DFT results

Compound & Symmetry & Case & Functional & Remark & Result & experimental value \\
\hline
PtNiGe2 & Pmc21 & +2.4% strain along [010], no Poisson relaxation & PBE+SOC & - & calculated energy band gap 0.00 eV & - \\
cadmium monoxide (CdO) & Fm-3m & - & WC & - & average volume per atom 12.9 Å³/atom & volume = 12.95 Å³/atom (diffraction) \\
Co3PdGeSi3 & Pm & - & MACE-MPA-0 (machine-learned potential) & without LO-TO splitting & ω_max(Γ) 373 cm^-1 & - \\
CdCoO2 & Cmmm & - & r2SCAN meta-GGA & - & magnetic moment per atom 0.00 μB per atom & - \\
Sc2H3P3O9 & P63/m & +1.5% biaxial strain in the (0001) plane, other dimensions held & HSE06 hybrid DFT & - & calculated energy band gap 6.61 eV & - \\
HgZn3S2Se2 & Cm & +0.75% uniaxial strain parallel to [100] & r2SCAN meta-GGA & - & longest Hg bond length in the first coordination shell 2.628 Å; strain averaged over the two transverse directions -0.228 % & - \\
PbCdSSe & P3m1 & +1% uniaxial strain parallel to [11-20] & SCAN & - & directionally averaged hole effective mass (harmonic mean) 0.511 m_0 & - \\
La8N4S3Se3 & Pm & - & MACE-MPA-0 (machine-learned potential) & - & min. optical phonon freq. at Γ (imag. as negative) 36.16 cm^-1 & - \\
GeSSe & - & sheet & HSEsol & doubtful: the step to a band edge, which was taken from another method's bands, may not hold here & CBM depth below vacuum 5.72 eV & - \\
TaW2MoSe8 & P3m1 & -3.6% (0001) biaxial strain, out-of-plane dimension fixed & DFT-LDA & doubtful & density of electronic states g(E) within roughly 0.4 eV on either side of the Fermi level 0.239 states/eV per atom & - \\
V2IrNiSi2 & R3m & lattice fixed to that of V2CoNiSi2 & SCAN & - & magnetic moment per atom 0.17 μB per atom & - \\
δ-WN & P-6m2 & - & DFT (PBEsol) & - & density of electronic states g(E) within roughly 0.2 eV on either side of the Fermi level 0.496 states/eV per atom; Fermi-surface average of v_F 7.238 10⁵ m/s; modulus of rigidity (Hill average) 181.8 GPa; aggregate Young's modulus Y (VRH) 474.6 GPa; single-crystal elastic constant C11 688.2 GPa; single-crystal elastic constant C12 205.8 GPa & WN (phase not stated): Young's modulus = 390 GPa (single crystal) \\